DFT results

Mn2PtNi (Pmmm), (001) plane strained biaxially by +0.5% by DFT (LDA) (remark: doubtful) -> DOS within ~0.2 eV of E_F 1.337 states/eV per atom, average Fermi velocity 2.150 10⁵ m/s, strain energy per atom 0.947 meV/atom, ⟨σ_∥⟩ (tension positive) 2.894 GPa
vacancy-ordered double perovskite cesium hexachlorostannate, [001] axis strained uniaxially by +1.6% by DFT-PBEsol -> average electron effective mass 0.55 m0
TaNb3P4 (C2), +3% biaxial strain in the (001) plane, other dimensions held by DFT-PBEsol -> ⟨d_NN⟩ 2.537 Å, distance from niobium to the closest atom in its first coordination shell 2.537 Å, longest Nb–X distance (X = first-shell neighbor) 2.605 Å
ordered W0.75Mo0.25O3 (P4mm) by DFT-PBEsol -> a-axis lattice constant 5.321 Å, c-axis lattice parameter 7.877 Å, volumetric mass density 6.251 g/cm3, ⟨d_NN⟩ 1.826 Å
AgTe (Pnma) by PET-OMat-S (machine-learned potential) -> volume per atom 26.8 A^3/atom [experiment: volume = 25.74 Å³/atom (diffraction)]
FeB2N3 (R32), -2.4% biaxial strain in the (0001) plane by rev-vdW-DF2 -> a-axis lattice constant 4.373 Å, c-axis lattice parameter 18.97 Å, volumetric mass density 3.791 g/cm3, ⟨d_NN⟩ 1.491 Å, distance from iron to the closest atom in its first coordination shell 1.748 Å, longest Fe–X distance (X = first-shell neighbor) 1.748 Å
TiAgAl (P3m1) by DFT-PBE -> volume per atom 16.9 A^3/atom
HfSnS4, sheet by DFT-PBEsol -> ⟨d_NN⟩ 2.540 Å, geometric thickness (center to center of the outermost atoms) 2.924 Å, a-axis lattice constant 3.614 Å, lattice parameter b 6.341 Å, mean Hf-site bond distance (CN = 6) 2.549 Å
Ba2ZrSnO6 (P4/mmm), 8 GPa by DFT (r2SCAN) -> volume per atom 13.9 A^3/atom
CoIr3Si4 (Pm) by DFT (r2SCAN) -> heat of formation -0.64 eV atom⁻¹
VGe3 (Pm-3n), [111] axis strained uniaxially by +1.5% by DFT-PBE -> DOS within ~0.2 eV of E_F 0.544 states/eV per atom, largest local spin magnetic moment μ_spin 1.390 Bohr magnetons
ordered Sn0.5Si0.5C (P-4m2), (110) plane strained biaxially by +1.5% by GW (G0W0@PBE) -> calculated min. direct gap 2.541 eV